Computed values

According to r²SCAN, hexagonal ScPdAg intermetallic (space group #194) has a cell volume per atom of 18 Å3/atom.
At the HSE level, tetragonal indium aluminum arsenide InAl3As4 (space group #121) (remark: doubtful: two programs disagree under PBEsol) shows a cell volume per atom of 24 Å3/atom.
At the HSE level, NbCo3Al2 (space group P4/mmm) (at 10 GPa) shows a cell volume per atom of 11 Å3/atom.
At the HSE level, cubic YMnCo4 intermetallic (space group #216) shows a cell volume per atom of 15 Å3/atom.
At the rev-vdW-DF2 level, SbNO (space group Cc) (+0.5% biaxial strain in the (001) plane) shows a cell volume per atom of 20 Å3/atom.
According to r²SCAN, rhombohedral Fe2Ni2Ga intermetallic (space group #166) has a cell volume per atom of 12 Å3/atom.
According to GGA-PBEsol, monoclinic Li3PSe3S (space group #8) has a cell volume per atom of 22 Å3/atom.
At the PET-MAD-S 1.6 (machine-learned potential) level, hexagonal Cd4SO3 (space group #186) shows a cell volume per atom of 18 Å3/atom.
At the PET-MAD-S 1.6 (machine-learned potential) level, tetragonal yttrium platinum phosphide YPt3P (space group #99) ((001) plane strained biaxially by -3%) shows a cell volume per atom of 17 Å3/atom.
According to PET-OMat-S (machine-learned potential), orthorhombic CaAgIn2 intermetallic (space group #63) has a cell volume per atom of 25 Å3/atom.
At the CHGNet 0.3.0 (machine-learned potential) level, tetragonal nickel copper nitride NiCuN (space group #129) (under 12 GPa) shows a cell volume per atom of 9 Å3/atom.
According to rVV10, A15 V3Pt has a cell volume per atom of 14 Å3/atom. When V3Pt (Pm-3n) is measured, the volume is 13.95 Å³/atom (diffraction).
At the r²SCAN level, rhombohedral BaSrAgZn intermetallic (space group #160) shows a cell volume per atom of 38 Å3/atom.
At the r²SCAN level, SrCu4P2 (space group R-3m) shows a cell volume per atom of 16 Å3/atom.
At the EAM (force field) level, orthorhombic Ta4Cu2Ni intermetallic (space group #65) shows a cell volume per atom of 15 Å3/atom.
At the r²SCAN level, tetragonal cadmium aluminum oxide CdAl2O4 (space group #111) shows a cell volume per atom of 13 Å3/atom.